First-principles data

| compound | space group | case | functional | remark | average volume per atom [Å^3/atom] | measured |
|---|---|---|---|---|---|---|
| ordered Sn0.2Si0.8 | #12 | - | r2SCAN+SOC | - | 22.7 | - |
| PdCo | R-3m | -1.5% biaxial strain in the (0001) plane | GGA-PBEsol | not the ground state | 12.5 | - |
| CdO | #216 | - | SevenNet-0+D3(BJ) (machine-learned potential) | - | 16.7 | CdO (Fm-3m): volume = 12.95 Å³/atom (diffraction) |
| LiLaHfTiO6 | F-43m | - | r2SCAN meta-GGA | - | 12.5 | - |
| Ca2SeSO6 | #31 | - | PET-OMat-S+D3(BJ) (machine-learned potential) | - | 14.2 | - |
| SnSi2Ge3 | P3m1 | +2% uniaxial strain along [0001] | GFN1-xTB (tight binding) | - | 24.8 | - |
| ordered Hf0.5Zr0.5Si | #123 | - | r2SCAN meta-GGA | - | 19.4 | - |
| 3R beta-In2Se3 | - | - | PBE+D3(BJ) | - | 24.8 | volume = 27.85 Å³/atom (diffraction) |
| ZnGeN2 | #46 | under an applied pressure of 5 GPa | PET-OMat-S (machine-learned potential) | - | 13.0 | ZnGeN2 (Pna21) at ambient pressure: volume = 11.40 Å³/atom (diffraction) |
| BiTe | #166 | - | MACE-MPA-0 (machine-learned potential) | doubtful: it relaxed to a cell whose proportions differ from the given one's by over 8% | 34.3 | BiTe (P-3m1): volume = 33.94 Å³/atom (diffraction) |
| NiAs-type CrTe | - | (11-20)-plane biaxial strain: -2.4% | GGA-PBEsol | - | 20.1 | unstrained CrTe (P63/mmc): volume = 21.31 Å³/atom (diffraction) |
| YAl3N4 | #8 | - | PET-MAD-S 1.6 (machine-learned potential) | - | 12.2 | - |
| NaLaTi2O6 | #38 | (010)-plane biaxial strain: -1.2% | GGA-PBEsol | - | 11.4 | - |
| BiRuO3 | #161 | -0.75% uniaxial deformation along [0001] | GGA-PBE | - | 12.3 | - |
| Ba2HfTe4 | #139 | - | PET-OMat-S (machine-learned potential) | - | 38.9 | - |
| MgCu2Se2 | #115 | - | PBE+D3(BJ) | - | 19.3 | - |